Calculated properties

Task: estimate the DFT (PBE) result for MoSi2-type FeAl<sub>2</sub> (space group I4/mmm, no. 139) (remark: doubtful: the gap is so narrow that the bands may be crossed or inverted).
Answer: calculated E<sub>g</sub> (direct) 0.494 eV

Task: estimate the r2SCAN meta-GGA result for alpha-CsPbI<sub>3</sub> (space group Pm-3m, no. 221).
Answer: calculated energy band gap 1.7 eV

Q: What does revPBE+D3(BJ) give for a neutral Te-site vacancy (VTe) (site 3 of 5) in BiSb<sub>3</sub>SeTe<sub>5</sub> (space group Cm, no. 8) (30-atom cell, chemical potentials of the pure elements) (remark: doubtful: it includes the strain energy of another functional's geometry)?
A: The E<sub>form</sub> is 1.8 eV.

Task: estimate the HSE03 result for a sheet of Sb4Se5S.
Answer: ionisation energy 6.0 eV

Q: What does DFT (PBE) give for O incorporated on the N sublattice (ON) (next to 2 In and 4 Sc) in ordered Sc<sub>0.5</sub>In<sub>0.5</sub>N (space group P4/mmm, no. 123) (1 of 16 replaced)?
A: The calculated widest gap in the density of states around E<sub>F</sub> is 0.258 eV and the calculated E<sub>gap</sub> (HOMO-LUMO) is 0.000 eV.

Task: estimate the HSE06@PBE result for the (10-10) facet of GaAl<sub>5</sub>N<sub>6</sub> (space group P31m, no. 157) (14.1 Å thick).
Answer: ionisation energy 6.8 eV

Q: What does DFT (PBEsol) give for the (0001) facet of C40 VSi<sub>2</sub> (space group P6<sub>4</sub>22, no. 181) (6.3 Å thick)?
A: The work function φ is 4.2 eV.
In the lab, VSi2 (P6222) shows a work function of 3.2 eV (298 K).

Q: What does DFT-LDA give for PdPtSe<sub>4</sub>O<sub>10</sub> (space group P-1, no. 2) (remark: doubtful)?
A: The hole effective mass (harmonic mean over directions) is 1.647 m₀.

Task: estimate the DFT (PBEsol) result for the (0 0 1) facet of Cu<sub>3</sub>Al<sub>2</sub> (space group C2/m, no. 12) (15.5 Å thick).
Answer: calculated energy band gap 0.0 eV
As measured, bulk Cu3Al2 (δ) has a band gap of 0 eV (metallic, no gap).

Q: What does optB86b-vdW give for the (1 1 0) facet of InP (4.2 Å thick)?
A: The electron affinity (EA) is 3.8 eV.
In experiments on it, the electron affinity is 4.4 eV ((110) face, derived from the photoelectric threshold).

Task: estimate the DFT (PBEsol) result for the (11-20) facet of ordered Cd<sub>0.5</sub>Hg<sub>0.5</sub>S (space group P3m1, no. 156) (6.2 Å thick).
Answer: ionisation energy 5.9 eV

Task: estimate the HSE06 hybrid DFT result for the (1 0 0) facet of GeSc<sub>2</sub>Se<sub>2</sub>Te<sub>2</sub> (space group Imm2, no. 44) (5.6 Å thick).
Answer: electron affinity (EA) 3.7 eV

Q: What does DFT (PBEsol) give for the (0 0 1) facet of MgAl (space group P2/m, no. 10) (22.7 Å thick)?
A: The electronic density of states near the Fermi level (within about 0.2 eV) is 0.413 states/eV per atom.

Task: estimate the DFT (PBEsol) result for LaTaO<sub>4</sub> (space group I-4m2, no. 119).
Answer: cell volume per atom 16 Å³ per atom
Experimentally, LaTaO4 (Cmc21) has a volume of 13.70 Å³/atom (diffraction).

Task: estimate the DFT (PBEsol) result for InAlNSb (space group R3m, no. 160) (remark: doubtful).
Answer: ⟨v<sub>F</sub>⟩ 4.076 10⁵ m/s

Q: What does PET-OMat-S (machine-learned potential) give for the (1 1 0) facet of CoPd (space group Pmmm, no. 47) (8.5 Å thick)?
A: The surface energy σ is 1.5 J/m².

Task: estimate the DFT (PBEsol) result for a neutral Zr-site vacancy (VZr) in ZrSe<sub>2</sub> (space group Pca2<sub>1</sub>, no. 29) (in the selenium-rich limit, using a cell of 24 atoms).
Answer: E<sub>form</sub> 2.0 eV

Q: What does DFT (PBEsol) give for the (0 0 1) facet of B20 NiSi (space group P2<sub>1</sub>3, no. 198) (6.7 Å thick)?
A: The mean nearest-neighbour (NN) spacing is 2.299 angstrom, the extent of the slab's atomic coordinates along the surface normal is 5.303 angstrom and the minimum atomic pair distance r<sub>min</sub> is 2.267 angstrom.

Q: What does DFT (PBE) give for the (010) surface of ZrTiN (space group Cmmm) (3.8 Å film)?
A: The work function φ is 3.5 eV.

Task: estimate the PET-OMat-S (machine-learned potential) result for the (1 0 0) facet of TiBrCl (space group P4/nmm, no. 129) (11.0 Å thick).
Answer: surface energy σ 0.1 J/m²

Task: estimate the MS2 result for CuSn4 (space group Ccce).
Answer: electronic density of states near the Fermi level (within about 0.2 eV) 0.413 states/eV per atom

Task: estimate the SevenNet-l3i5 (machine-learned potential) result for TiMo<sub>5</sub>Co<sub>4</sub>Si<sub>6</sub> (space group Amm2, no. 38).
Answer: ΔH<sub>f</sub> -0.5 eV atom⁻¹

Q: What does DFT (PBEsol) give for distorted 1T-NbTe<sub>2</sub>?
A: The a is 14.45 angstrom, the unit-cell edge length b is 3.594 angstrom, the unit-cell edge length c is 9.239 angstrom, the theoretical density is 7.686 g/cm3, the mean nearest-neighbour (NN) spacing is 2.727 angstrom and the conventional unit cell angle β is 109.9 °.
Experimentally, it has a = 19.39, b = 3.642, c = 9.375 Å (distorted 1T (1T') monoclinic, 300 K, X-ray diffraction, on the paper's own axes) and a density of 7.6 g/cm³.

Task: estimate the MACE-MPA-0 (machine-learned potential) result for a neutral Cu interstitial defect (Cu<sub>i</sub>) in SbFeSe<sub>3</sub> (space group R3, no. 146) (30-atom cell, chemical potentials of the pure elements).
Answer: E<sub>form</sub> 0.3 eV

Task: estimate the HSE06@PBE result for the (1 1 0) facet of CdTe (11.5 Å thick).
Answer: calculated E<sub>g</sub> (direct) 2.043 eV
In the lab, bulk CdTe (F-43m) shows a band gap of 1.56 eV (bulk).

Q: What does DFT (PBEsol) give for Ta<sub>3</sub>AsP<sub>2</sub> (space group Cm, no. 8)?
A: The ΔH<sub>f</sub> is -0.9 eV atom⁻¹.

Q: What does DFT (PBEsol) give for P substituting for S (next to 3 Cd and 1 Zn) in Cd2Zn2S3Se (space group P3m1) (16.7% P)?
A: The calculated E<sub>gap</sub> (HOMO-LUMO) is 0.000 eV.

Q: What does PBE+D3(BJ) give for ordered WS<sub>0.5</sub>Se<sub>1.5</sub> (space group P2/m, no. 10)?
A: The cell volume per atom is 19 Å³ per atom.

Q: What does DFT-LDA give for ordered LiTa<sub>0.5</sub>Nb<sub>0.5</sub>O<sub>3</sub> (space group Fm-3m, no. 225)?
A: The cell volume per atom is 12 Å³ per atom.

Q: What does DFT (PBEsol) give for the (1 0 0) facet of FeCo<sub>4</sub> (space group C2/m, no. 12) (3.6 Å thick)?
A: The surface energy σ is 2.9 J/m².

Q: What does DFT (PBEsol) give for a neutral Si vacancy (site 2 of 2) in HfZrSi2O8 (space group I-4m2) (36-atom cell)?
A: The net magnetic moment of the simulation cell (spin only) is 4 μ_B and the maximum spin magnetic moment on a single atom is 0.694 μ_B.

Task: estimate the DFT (PBE) result for MoP (space group P-6m2).
Answer: a 3.243 angstrom, unit-cell edge length c 3.196 angstrom, theoretical density 7.240 g/cm3, mean nearest-neighbour (NN) spacing 2.462 angstrom and minimum atomic pair distance r<sub>min</sub> 2.462 angstrom
In the lab, it shows a = 3.23, c = 3.207 Å (WC type, hexagonal) and a density of 7.271 g/cm³ (X-ray).